Ga<sub>2</sub>Ag<sub>2</sub>LaSr (P-3m1), +1.2% uniaxial strain along [11-20]; WC; DOS within ~0.2 eV of E<sub>F</sub> 0.931 states/eV per atom
Cr<sub>2</sub>MnMo<sub>3</sub>V<sub>6</sub> (Cmmm), -1.2% uniaxial strain along [010]; r²SCAN+rVV10; DOS within ~0.4 eV of E<sub>F</sub> 0.744 states/eV per atom; strain energy 0.787 meV atom⁻¹; uniaxial stress (tension positive) -1.769 GPa
CsSiTe<sub>3</sub> (P-1); PBEsol; calculated E<sub>g</sub> (direct) 1.125 eV
MgCdO2 (R-3m); r2SCAN; min. optical phonon freq. at Γ (imag. as negative) 161.7 cm⁻¹; direction-averaged lattice contribution to the thermal conductivity at 300 K 8.955 W m-1 K-1; 300 K lattice thermal conductivity (LTC) transverse to the c axis 9.193 W m-1 K-1; c-axis κ<sub>lat</sub> at 300 K 8.477 W m-1 K-1; Tr(κ<sub>L</sub>)/3 at 300 K with zero isotopic mass variance 9.217 W m-1 K-1
spinel Ga<sub>2</sub>ZnO<sub>4</sub> (Fd-3m); LDA; cell volume per atom 10.1 A^3/atom
ordered In<sub>0.2</sub>Al<sub>0.8</sub>Sb<sub>0.4</sub>P<sub>0.6</sub> (Cm); LDA (VWN) (remark: doubtful: it includes the strain energy of another functional's geometry); enthalpy of mixing ΔH<sub>mix</sub> from the Cm end members InAl<sub>4</sub>Sb<sub>5</sub> and InAl<sub>4</sub>P<sub>5</sub> 43.43 meV atom⁻¹
Sr2MgSe3 (Immm); HSE06; calculated E<sub>g</sub> (direct) 3.019 eV; median of the energy distribution of optical transitions 6.784 eV
TiHfIr2 (P4/mmm); SevenNet-l3i5 (machine-learned potential); formation enthalpy -0.87 eV/atom
InMgCaNaBr<sub>6</sub> (R3); r²SCAN+SOC; calculated band-gap energy 3.48 eV
gamma-InSe, +1.5% uniaxial strain along [1-100]; r²SCAN+D3(BJ); cell volume per atom 29.8 A^3/atom
AgCsSe (P6<sub>3</sub>/mmc); PBEsol (remark: doubtful: the gap is so narrow that the bands may be inverted); hole effective mass (harmonic mean over directions) 0.089 m0
RuNb<sub>2</sub> (P-3m1), at 6 GPa; PBEsol; min. optical phonon freq. at Γ (imag. as negative) 172.8 cm⁻¹
hexagonal ZnTe (P6<sub>3</sub>mc); r2SCAN; unit-cell edge length a 4.312 angstrom; length of lattice vector c 7.101 angstrom; ρ 5.605 g/cc; mean nearest-neighbour (NN) spacing 2.647 angstrom; mean separation ⟨d⟩ between tellurium and its 4 closest neighbors 2.648 angstrom; vs experiment: a = 4.27, c = 6.99 Å (diffraction); ZnTe (F-43m): density 5.72 g/cm³
Al<sub>2</sub>Ga<sub>3</sub>N<sub>4</sub>P (Cm); TASK; hole effective mass (harmonic mean over directions) 0.386 m0
ordered Ta<sub>0.5</sub>Nb<sub>0.5</sub>W (Imm2); rev-vdW-DF2; DOS within ~0.2 eV of E<sub>F</sub> 0.647 states/eV per atom; average band velocity magnitude at E<sub>F</sub> 6.023 10⁵ m/s
PbMnAg<sub>2</sub>Te<sub>4</sub> (I-42m); HSE06; magnetization M 0.62 μ_B/atom
TiPd (P4/nmm); r2SCAN; average band velocity magnitude at E<sub>F</sub> 2.692 10⁵ m/s; intraband plasma frequency ω<sub>p</sub> (isotropic average) 4.107 eV; intraband plasma energy for polarisation parallel to the basal plane 4.515 eV; Drude ħω_p (c-axis component) 3.134 eV; mean ρ<sub>0</sub> × λ over crystal directions 11.63 10⁻¹⁶ Ω m²; ρλ figure of merit for basal-plane transport 9.659 10⁻¹⁶ Ω m²
ordered In<sub>0.4</sub>Ga<sub>0.4</sub>Al<sub>0.2</sub>Sb (I-4m2); r2SCAN; hole effective mass (harmonic mean over directions) 0.069 m0; isotropic shear modulus μ (Hill approximation) 28.19 GPa; E<sub>VRH</sub> 71.06 GPa; single-crystal elastic constant C11 91.98 GPa; single-crystal elastic constant C12 19.20 GPa
LiGeP (P3m1); PET-OMat-S+D3(BJ) (machine-learned potential); min. optical phonon freq. at Γ (imag. as negative) 165.9 cm⁻¹
Rb3K3OTe2 (Fmm2); PBEsol; average ε<sub>∞</sub> 4.371; orientationally averaged refractive index in the long-wavelength limit 2.091
PdRb<sub>2</sub>Se<sub>2</sub> (Immm); HSE06; calculated E<sub>g</sub> (direct) 2.446 eV
CaInO2I (C2/m); PBEsol; electron band mass 0.30 m0
BiCs<sub>2</sub>YSeS<sub>3</sub> (Pm); LDA (remark: doubtful: it includes the strain energy of another functional's geometry); formation enthalpy -1.40 eV/atom
RhLiNa<sub>2</sub>Cl<sub>6</sub> (R3); HSE06; unit-cell edge length a 6.475 angstrom; length of lattice vector c 20.04 angstrom; ρ 2.523 g/cc; mean nearest-neighbour (NN) spacing 2.455 angstrom
NbRuAl (P-6m2); HSE06; cell volume per atom 15.4 A^3/atom
ordered Mg<sub>0.25</sub>Cd<sub>0.75</sub>Se (P-43m); PBEsol; formation enthalpy -0.72 eV/atom
Mo3WN4 (P-6m2), +1.6% uniaxial strain along [11-20]; r2SCAN; cell volume per atom 10.2 A^3/atom
NiZrO3 (R-3), +1.5% biaxial strain in the (10-10) plane; r2SCAN (remark: without LO-TO splitting); top zone-centre optical mode 653 cm⁻¹
L12 Ni3Ge (Pm-3m); PBEsol; average band velocity magnitude at E<sub>F</sub> 1.440 10⁵ m/s
PdSrO<sub>3</sub> (C2/m); PBEsol; min. optical phonon freq. at Γ (imag. as negative) 70.11 cm⁻¹; average ε<sub>∞</sub> 5.907; orientationally averaged refractive index in the long-wavelength limit 2.430
ZrTaVSi6 (P2); PBEsol+DMFT; largest long-lived d-shell local moment in the paramagnetic state 0.168 μ_B; largest instantaneous d-shell moment m<sub>inst</sub> 1.855 μ_B; quasiparticle mass renormalisation 1.104
Ga2NSb (Pmc21), at 6 GPa; r2SCAN; unit-cell edge length a 3.613 angstrom; b lattice parameter 6.472 angstrom; length of lattice vector c 6.037 angstrom; ρ 6.473 g/cc; mean nearest-neighbour (NN) spacing 2.124 angstrom; min. N–1NN distance 1.949 angstrom